DFT results

[PBE+U] CuO, (101) film, about 8 Å thick, with Se for the outermost O (remark: doubtful): work function = 5.09 eV
[DFT-r2SCAN] ThCr2Si2-type BaFe2As2, (101)-oriented surface, 7.6 Å thick film (remark: doubtful): work function = 3.18 eV; vs experimental value: BaFe2As2 (122-type iron arsenide, I4/mmm): work function = 1.8 eV ((001) face, photoemission spectroscopy)
[DFT-PBEsol] ordered RhSi0.5Ge0.5 (Pmc2_1), (010)-oriented surface, 19.3 Å thick film: work function = 4.65 eV
[DFT-PBEsol] NbP (I4_1md), (110)-oriented surface, 7.0 Å thick film: work function = 3.99 eV
[DFT-PBE] CoCuSi4 (R-3m), (11-20)-oriented surface, 5.8 Å thick film: work function = 4.84 eV
[DFT-r2SCAN] Li2Sn5 (P4/mbm), (100)-oriented surface, 5.1 Å thick film: work function = 3.79 eV
[DFT-PBEsol] Hf2CN (P4/mmm), (110)-oriented surface, 6.8 Å thick film: work function = 2.95 eV
[DFT (LDA)] NiSiAs (F-43m), (110)-oriented surface, 7.9 Å thick film: work function = 4.91 eV
[DFT-PBE] PdNiGe2 (Pmm2), (110) surface, 7.3 Å film: work function = 4.64 eV
[vdW-DF-cx] RuCoSi2 (P4/mmm), (110)-oriented surface, 4.1 Å thick film: work function = 4.99 eV
[DFT-PBE] FePd (R-3m), (11-20) surface, 8.1 Å film: work function = 4.45 eV
[DFT-PBEsol] Ta2TiC3 (I4/mmm), (001)-oriented surface, 13.2 Å thick film: work function = 3.66 eV
[DFT-PBE] Co2NiSi6 (Immm), (100)-oriented surface, 5.6 Å thick film: work function = 4.89 eV
[DFT-PBE] Ni2InSb (Pmn2_1), (100)-oriented surface, 7.7 Å thick film: work function = 4.25 eV
[DFT-PBE] In, thin film exposing the (110) face, ca. 10 Å thick, outermost indium exchanged for silver: work function = 4.17 eV
[DFT-PBEsol] CuCrSe2 (R3m), (11-20)-oriented surface, 7.4 Å thick film: work function = 4.80 eV
[DFT-PBEsol] C49 HfSi2 (Cmcm), (001)-oriented surface, 9.1 Å thick film: work function = 4.41 eV; vs experimental value: HfSi2 (Cmcm): work function = 4.51 eV (298 K)
[DFT (LDA)] BaMnGe (P4/nmm), (100)-oriented surface, 7.9 Å thick film (remark: doubtful: this method may have relaxed the cell to another structure than the given one): work function = 2.67 eV
[DFT-r2SCAN] Sb2Te3, point defect Br_{Te} (6-fold site) in a sheet, 16.7% Br-doped: work function = 4.08 eV
[DFT-PBEsol] rutile RuO2, (001)-oriented surface, 9.4 Å thick film: work function = 4.54 eV; vs experimental value: RuO2 (P42/mnm): work function = 4.95 eV (uniformly oxidised above 600 C)
[DFT-PBEsol] AuCu3 (R-3m), (11-20)-oriented surface, 6.7 Å thick film (remark: doubtful: the k-mesh, or the interpolation on it, may be too coarse): work function = 4.63 eV
[DFT-PBEsol] SrAg2Si2 (I4/mmm), (100)-oriented surface, 6.5 Å thick film: work function = 3.62 eV
[DFT-r2SCAN] PtNiGeSi (P2_1), (100)-oriented surface, 9.7 Å thick film: work function = 4.79 eV
[DFT (LDA)] ZrSnS2Se2 (Pm), 2D sheet, 1-layer (remark: doubtful): work function = 6.04 eV